Calculated properties

At the DFT (r2SCAN) level, Tl2Ge4O9 (P63/m) shows a formation energy of -1.61 eV/atom. According to r2SCAN+rVV10, technetium (Tc) (P3̄m1) has a formation energy of 0.03 eV/atom. According to r2SCAN+rVV10, Ag1 Ga1 Ge1 Te4 (I4̄) has a formation energy of -0.19 eV/atom. At the DFT (r2SCAN) level, Ba5HgGe2 (I4/mcm) shows a formation energy of -0.56 eV/atom. At the r2SCAN+rVV10 level, Ag2 Ge1 Ra1 Se4 (I222) shows a formation energy of -0.82 eV/atom. According to optB86b-vdW, Br1 Cl3 Ge2 (P3m1) has a formation energy of -0.85 eV/atom. According to r2SCAN+rVV10, As1 Ba2 Br1 (R3̄m) has a formation energy of -1.89 eV/atom. According to DFT (r2SCAN), As7 Tc3 (Cmcm) has a formation energy of -0.01 eV/atom. According to r2SCAN+rVV10, cubic germanium(II) telluride (Fm3̄m) has a formation energy of -0.02 eV/atom. Experimentally, GeTe (R3m) has a formation enthalpy of -33.5 kJ/mol. According to r2SCAN+rVV10, Li6O(PO4)Cl (F-43m) has a formation energy of -2.39 eV/atom. At the DFT (r2SCAN) level, CsCl-type PdIn shows a formation energy of -0.57 eV/atom. As measured, it has a formation enthalpy of -0.6364 eV/atom (powder, 320 K, liquid-tin solution calorimetry). According to r2SCAN+rVV10, La4 P1 Se3 (I4/mmm) has a formation energy of -2.20 eV/atom. According to r2SCAN+rVV10, Ba1 Pb2 S3 (I4/mmm) has a formation energy of -1.24 eV/atom. At the DFT (r2SCAN) level, Li7BaZn (P4/mmm) shows a formation energy of 0.01 eV/atom. At the DFT (r2SCAN) level, CaTi2N3 (P-3m1) shows a formation energy of -1.73 eV/atom. At the DFT (r2SCAN) level, Ac4 Rh3 (I4̄3d) shows a formation energy of -0.66 eV/atom. At the r2SCAN+D4 level, H1 S1 Sc1 (P6̄m2) shows a formation energy of -1.62 eV/atom. According to DFT (r2SCAN), Ac2 I1 P1 (R3̄m) has a formation energy of -1.56 eV/atom. According to DFT (r2SCAN), Ge2 O5 Sr1 (P1̄) has a formation energy of -2.25 eV/atom. At the DFT (r2SCAN) level, Mo2 Ti1 (I4/mmm) shows a formation energy of -0.15 eV/atom. At the DFT (r2SCAN) level, Lu4 Os1 Ru1 (P4/mmm) shows a formation energy of -0.39 eV/atom. According to r2SCAN+U, Mn1 Ni3 O4 (R3̄m) has a formation energy of -1.41 eV/atom. According to DFT (r2SCAN), Fe3 Sb1 Sn2 (P6/mmm) has a formation energy of 0.07 eV/atom. According to DFT (r2SCAN), S1 Si3 Zr5 (P6₃/mcm) has a formation energy of -1.11 eV/atom.